When Hf2Ti3N5 in Immm, no. 71 (+1.6% biaxial strain in the (001) plane, other dimensions held) is calculated with DFT-r2SCAN, the calculated E_g is 0.00 eV.

We ran revPBE on SrCuOS in Pmmm, no. 47 and found that its volume is 19.1 Å^3/atom.

When CoCu3 in Fm-3m, no. 225 is calculated with DFT-r2SCAN, the net spin moment is 0.48 μ_B/atom.

We ran HSE03 on a sheet of MoSe2 (-2.4% uniaxial strain in its plane, at right angles to a shortest lattice vector) and found that its conduction band minimum below the vacuum level is 3.63 eV.

We ran HSE06@PBE on a sheet of BN (-1.5% biaxial strain in its plane) and found that its conduction band minimum below the vacuum level is 0.97 eV.

We ran DFT-r2SCAN on 4H-ZnS in P63mc, no. 186 (started as P63mc) and found that its volume is 19.5 Å^3/atom. As measured, it has a volume of 19.81 Å³/atom (4-layer polytype, diffraction).

When Sr2ZrSi2O8 in P4bm is calculated with SevenNet-l3i5 (machine-learned potential), the volume is 14.9 Å^3/atom.

We ran DFT-PBE on InGaAlN3 in Cm, no. 8 (-1.2% biaxial strain in the (010) plane) and found that its electron band mass is 0.16 m₀.